We ran PBE+D3(BJ) on WVS4 (space group Amm2, #38) (biaxially strained by -3% in the (10-10) plane) and found that its density of states within about 0.4 eV of the Fermi level is 0.330 states/eV per atom, its spin polarisation near the Fermi level is -15.72 % and its largest spin moment on one atom is 0.472 μB.
We ran DFT-r2SCAN on In2BP2As(100) surface (space group I-4m2, #119) (5.7 Å slab) and found that its work function is 4.8 eV.
When WC (P-6m2) is measured, the volume is 10.38 Å³/atom (diffraction). When WC (space group Fm-3m) is calculated with RPBE, the volume is 11 Å³ per atom.
We ran MACE-MPA-0 (machine-learned potential) on Bi replacing Ge (Bi(Ge)) (site 3 of 3) in SnSi4C2Ge3 (space group Cm, #8) (1/9 substitution) (remark: doubtful: it relaxed to a cell whose proportions differ from the given one's by over 8%) and found that its substitution energy is 0.8 eV.
Experimentally, undoped SiC (24R, R3m) has a band gap of 2.73 eV. We ran WC on B replacing C (B(C)) (site 5 of 8) in 24R-SiC (4.17% B-doped) and found that its calculated widest gap near the Fermi level is 0.977 eV and its calculated gap between filled and empty levels is 0.000 eV.
When a neutral Hf-on-Ta antisite (Hf(Ta)) in HfTaNb2C4 (space group P4mm, #99) (32-site supercell, all Δμ = 0 relative to the elemental phases) is calculated with PET-MAD-S 1.6 (machine-learned potential), the formation energy is -0.9 eV.
Experimentally, GaTe (C2/m) has a band gap of 1.67 eV (nanostructure, 4 layers, room-temperature photoluminescence peak). When a freestanding sheet of GaTe (space group R3m, #160) (3L) is calculated with HSE06@PBE, the calculated band gap is 1.0 eV.
We ran PBE+D3(BJ) on Al replacing In (Al(In)) (site 1 of 4) in In4TeSe2S (space group P3m1, #156) (1/16 substitution) and found that its lattice constant a is 4.041 Å, its lattice constant c is 16.68 Å, its mean distance from the doped site to its 4 nearest neighbours is 2.525 Å and its change in volume per atom is -1.012 %.
We ran LAK on γ-SnF2(001) surface (space group P41212, #92) (10.2 Å slab) and found that its calculated smallest direct gap is 3.148 eV.
We ran rev-vdW-DF2 on a freestanding sheet of ReAg2Cl6 (space group R-3, #148) (2L) and found that its ionization potential is 6.3 eV.
When Sc replacing Mo (Sc(Mo)) (next to 6 S) in MoSSe (space group P-6m2, #187) (1/8 substitution) is calculated with r²SCAN+D3(BJ), the calculated gap between filled and empty levels is 0.000 eV.
We ran DFT-PBEsol on SnHf3O8 (space group P3m1, #156) and found that its formation energy is -2.8 eV per atom.
We ran PBE+D3(BJ) on a sheet of Ge2CO2 (space group I-4m2) (1 layer) and found that its cleavage energy is 0.4 J/m².
When a freestanding sheet of VSSe (space group P63mc, #186) (2L) is calculated with DFT (LDA), the net magnetic moment is 0.2 μB per atom.
When Cu2InGaO4 (space group P-3m1, #164) is calculated with DFT-PBEsol, the lattice constant a is 3.137 Å and the lattice constant c is 11.54 Å.
When the (100) surface of SiSn (space group Ama2) (4.2 Å film, hydrogen-capped) is calculated with r²SCAN+rVV10, the ionization potential is 5.2 eV.
We ran PBE+D3(BJ) on a neutral Se vacancy (V(Se)) in NbSSe (space group P-6m2, #187) (calculated in a cell of 24 atoms) (remark: doubtful) and found that its density of states within about 0.4 eV of the Fermi level is 0.556 states/eV per atom.
When CSi3(11-20) surface (space group P3m1, #156) (8.4 Å slab) is calculated with DFT-PBEsol, the electron affinity is 4.6 eV.
When the (110) surface of AlN (space group Fm-3m) (11.5 Å film) is calculated with DFT-PBEsol, the mean distance to the nearest neighbour is 1.963 Å, the distance between the film's outermost nuclei is 9.938 Å and the shortest distance between two atoms is 1.927 Å.
When Cl substituting for O in BaWO4 (space group C2/c) (1 in 16) is calculated with rSCAN (remark: doubtful: it includes the strain energy of another functional's geometry), the substitution energy is 3.1 eV.
When Ag (space group R-3m, #166) is calculated with DFT-PBEsol, the density of states within about 0.2 eV of the Fermi level is 0.282 states/eV per atom and the mean Fermi velocity is 13.19 10⁵ m/s.
We ran DFT-PBE on Ni3Fe(100) surface (space group I4/mmm, #139) (3.5 Å slab) and found that its density of states within about 0.2 eV of the Fermi level is 1.258 states/eV per atom, its spin polarisation near the Fermi level is -71.33 % and its largest spin moment on one atom is 3.011 μB.
We ran DFT-HSE06 on a freestanding sheet of Sb2Se2Te (space group R3m, #160) (2L) and found that its calculated band gap is 0.5 eV.
In the lab, undoped SrTiO3 (perovskite, I4/mcm) shows a band gap of 3.22 eV (single crystal, 8 K, photoluminescence). When Ta replacing Ti (Ta(Ti)) in tetragonal SrTiO3 (1/8 substitution) is calculated with AM05, the calculated widest gap near the Fermi level is 2.110 eV and the calculated gap between filled and empty levels is 0.000 eV.